B2 RuAl in Pm-3m, +1.5% biaxial strain in the (001) plane by GGA-PBEsol => mean atomic volume 13.4 Å³/atom [experiment: unstrained RuAl (Pm-3m): volume = 13.39 Å³/atom (diffraction)]
InScSi2O7 in C2, ε_biax = +2% in the (010) plane by GGA-PBEsol => mean atomic volume 12.0 Å³/atom
L12 SnPt3 by CHGNet 0.3.0 (machine-learned potential) => mean atomic volume 16.8 Å³/atom [experiment: volume = 16.00 Å³/atom (diffraction)]
AlIn4N3As2 in R3m by revPBE => mean atomic volume 20.3 Å³/atom
ZnSiSb2 in P3m1 by PET-MAD-S 1.6 (machine-learned potential) => mean atomic volume 27.8 Å³/atom
Fe in Fm-3m, ε_biax = -0.8% in the (001) plane by PET-OMAD-S (machine-learned potential) => mean atomic volume 9.8 Å³/atom [experiment: unstrained Fe (Im-3m): volume = 11.70 Å³/atom (8 K, diffraction)]
AlB2P2As in Imm2, -3% uniaxial strain along [010] by GGA-PBEsol => mean atomic volume 14.6 Å³/atom
cuprite-type Ag2O in Pn-3m by SevenNet-l3i5 (machine-learned potential) => mean atomic volume 18.9 Å³/atom [experiment: volume = 17.50 Å³/atom (diffraction)]
YMo2Fe10 in Immm by GGA-PBE => mean atomic volume 13.2 Å³/atom
LuInO3 in C2/m by SevenNet-0 (machine-learned potential) => mean atomic volume 14.0 Å³/atom
3R-GaSe, ε_biax = +3% in the (0001) plane by r²SCAN+D3(BJ)-ATM => mean atomic volume 25.7 Å³/atom [experiment: unstrained GaSe (P63/mmc): volume = 24.24 Å³/atom (diffraction)]
Zn2VSc in P4/mmm, FM ordering by SCAN (remark: doubtful) => mean atomic volume 16.2 Å³/atom